Computed values

1. Cs2MoZnF6 (space group Fm-3m, cubic): DFT-PBE total magnetic moment per atom 0.20 μ_B/atom
2. SrVGe3O9 (space group P-6c2): PBE+U total magnetic moment per atom 0.00 μ_B/atom
3. chromium dihydride (CrH2) (space group Fm-3m, cubic): DFT-r2SCAN (remark: not the ground state) total magnetic moment per atom 1.06 μ_B/atom
4. HfZrMo2O8 (space group P2/m, monoclinic): DFT-HSE06 total magnetic moment per atom 0.33 μ_B/atom
5. MgCuO2 (space group R-3m): PBE+D3(BJ) total magnetic moment per atom 0.25 μ_B/atom
6. copper(II) tungstate (CuWO4) (space group P-1, triclinic), +1% uniaxial strain along [010]: DFT-PBE (remark: doubtful) total magnetic moment per atom 0.17 μ_B/atom
7. ZrV3O8 (space group C2/m, monoclinic), -1% uniaxial strain along [010]: DFT-PBEsol total magnetic moment per atom 0.25 μ_B/atom
8. CrNb3S6 (space group P6322, hexagonal), spins alternating (0001) planes: DFT-PBE total magnetic moment per atom 0.00 μ_B/atom; vs lab value: CrNb3S6 (hexagonal Nb3CoS6 type, P6322): saturation moment per atom = 0.32 μB (single crystal, 2 K, SQUID magnetometry)
9. Na2MnCoAs2 (space group P-4m2, tetragonal), +1.6% biaxial strain in the (110) plane: DFT-r2SCAN total magnetic moment per atom 0.83 μ_B/atom
10. lead manganite (PbMnO3) (space group P63/mmc, hexagonal): DFT (LDA) total magnetic moment per atom 0.48 μ_B/atom
11. Fe2CoNiB4 (space group Pm), +2% biaxial strain in the (001) plane, other dimensions held: vdW-DF total magnetic moment per atom 0.17 μ_B/atom
12. monoclinic Cr3Se4: DFT (LDA) total magnetic moment per atom 1.42 μ_B/atom
13. VSn2S3Se3 (space group P3m1, trigonal): vdW-DF-cx total magnetic moment per atom 0.12 μ_B/atom
14. FeCo2Ni4Au (space group Pmm2, orthorhombic), on the lattice of FeCo2Ni4Cu: DFT-PBEsol total magnetic moment per atom 0.99 μ_B/atom
15. MnHg2Te3 (space group Cm), +1.5% shear strain between [010] and [001]: DFT (LDA) total magnetic moment per atom 0.00 μ_B/atom
16. ZnFeO2 (space group P4/mmm, tetragonal): rev-vdW-DF2 total magnetic moment per atom 0.74 μ_B/atom
17. Ni4MnAg3 (space group I4/mmm, tetragonal): DFT-PBEsol total magnetic moment per atom 0.66 μ_B/atom
18. Fe3Ni3AlSb (space group Amm2, orthorhombic), -1.5% biaxial strain in the (001) plane: AM05 total magnetic moment per atom 0.78 μ_B/atom
19. Cs2TlNiF6 (space group Fm-3m, cubic), at 15 GPa: DFT (LDA) total magnetic moment per atom 0.10 μ_B/atom
20. CuGaCr2Se6 (space group R3), +1% uniaxial strain along [0001], other dimensions held: DFT-PBEsol total magnetic moment per atom 0.43 μ_B/atom
21. BaLaFeTiO6 (space group F-43m, cubic): SCAN (remark: doubtful: the run may have ended in a false, metastable or unconverged electronic or spin state) total magnetic moment per atom 0.20 μ_B/atom
22. MgNiMn3O8 (space group R-3m): DFT-r2SCAN total magnetic moment per atom 0.00 μ_B/atom
23. alpha-MnAs (space group P63/mmc): DFT-PBEsol total magnetic moment per atom 1.23 μ_B/atom; vs lab value: saturation moment per atom = 1.7 μB (NiAs type, extrapolated to 0 K, magnetization)
24. MnFePd3Ni3 (space group Pmmm, orthorhombic), +1.6% uniaxial strain along [010]: DFT-PBEsol total magnetic moment per atom 1.22 μ_B/atom